Calculated properties

Pb3Bi2Te6 [R-3m] by GFN1-xTB (tight binding) -> volume 30.3 Å³ per atom
3C-AlN by PBEsol -> volume 10.5 Å³ per atom; vs measured: AlN (P63mc): volume = 10.43 Å³/atom (diffraction)
Cu<sub>3</sub>AgIn [No. 8] by r2SCAN -> volume 14.6 Å³ per atom
CdAl<sub>2</sub>Se<sub>4</sub> [No. 121] by r2SCAN -> volume 25.8 Å³ per atom; vs measured: CdAl2Se4 (I-4): volume = 25.20 Å³/atom (diffraction)
Ta<sub>3</sub>TiRh<sub>2</sub> [No. 99] by PBEsol -> volume 16.0 Å³ per atom
AgSn<sub>4</sub> [No. 68] by MACE-MPA-0 (machine-learned potential) -> volume 26.4 Å³ per atom
IrPt [No. 166] by LDA -> volume 14.3 Å³ per atom
SnSi<sub>2</sub> [No. 74], -1.5% (001) biaxial strain by MACE-MPA-0 (machine-learned potential) -> volume 24.4 Å³ per atom
MgZrRhZn [F-43m] by PBEsol -> volume 16.5 Å³ per atom
LaSc<sub>2</sub>Ga<sub>3</sub> [No. 123], +1.6% (001) biaxial strain by r2SCAN -> volume 21.5 Å³ per atom
TiAg<sub>3</sub> [No. 194] by SevenNet-l3i5 (machine-learned potential) -> volume 17.7 Å³ per atom
Mg<sub>4</sub>YSc<sub>3</sub>Ir<sub>2</sub> [No. 38], -0.75% (010) biaxial strain by MS-B86bl -> volume 21.9 Å³ per atom
Ga<sub>2</sub>AlP<sub>2</sub>As [No. 164], at 6 gigapascals by PBEsol -> volume 16.1 Å³ per atom
FrNbN<sub>2</sub> [No. 227] by rMS-RPBEl -> volume 22.5 Å³ per atom
B<sub>4</sub>PAsSb<sub>2</sub> [No. 25] by PBEsol+D4+SOC -> volume 14.8 Å³ per atom
K<sub>2</sub>GeBr<sub>4</sub> [No. 12] by HSE06 -> volume 33.1 Å³ per atom
BeHg<sub>4</sub>S<sub>4</sub>Se [No. 160] by MACE-MPA-0 (machine-learned potential) -> volume 25.1 Å³ per atom
AlGa<sub>2</sub>P<sub>2</sub>Sb [No. 8], +1% (100) biaxial strain by PET-OMAD-S (machine-learned potential) -> volume 23.0 Å³ per atom
NaMgAgF<sub>6</sub> [No. 149] by HSE06 -> volume 13.6 Å³ per atom
RaAu2Cl6 [Immm] by PET-MAD-S 1.6 (machine-learned potential) -> volume 28.1 Å³ per atom
Ga<sub>4</sub>AlP<sub>2</sub>Bi<sub>3</sub> [No. 8] by HSE06 -> volume 26.7 Å³ per atom
K2HgSnSe4 [I-42m], at 2 GPa by PBEsol -> volume 25.8 Å³ per atom; vs measured: K2HgSnSe4 (I-42m) at ambient pressure: volume = 28.27 Å³/atom (diffraction)
LaRhC<sub>2</sub> [No. 38] by HSE12+SOC -> volume 14.8 Å³ per atom
Al<sub>2</sub>O<sub>3</sub> [No. 160], +2.4% (10-10) biaxial strain by rigid-ion Morse (force field) -> volume 9.0 Å³ per atom; vs measured: unstrained Al2O3 (R-3c): volume = 8.47 Å³/atom (diffraction)
ordered Ba<sub>0.5</sub>Ca<sub>2.5</sub>SiO [No. 44] by r2SCAN -> volume 22.7 Å³ per atom
SnGe<sub>2</sub>SeTe<sub>2</sub> [No. 8] by PBEsol -> volume 26.3 Å³ per atom
HfZr<sub>2</sub>RuN<sub>4</sub> [No. 139] by r2SCAN -> volume 11.5 Å³ per atom
Sn₃SeTeS [#5] by PET-MAD-S 1.6 (machine-learned potential) (remark: doubtful: the cells may differ in a second way, such as a distortion that only some of them made, so their differences needn't come from the stated change) -> volume 28.8 Å³ per atom
TaRuSi [Cmcm] by r2SCAN -> volume 14.7 Å³ per atom
TiNbCuAl<sub>5</sub> [No. 123] by PBEsol -> volume 15.3 Å³ per atom
MgCu<sub>2</sub>SiS<sub>2</sub>Se<sub>2</sub> [No. 42] by PBEsol -> volume 19.8 Å³ per atom
Li<sub>2</sub>ZnThTe<sub>4</sub> [No. 10] by PET-OMat-S (machine-learned potential) -> volume 28.5 Å³ per atom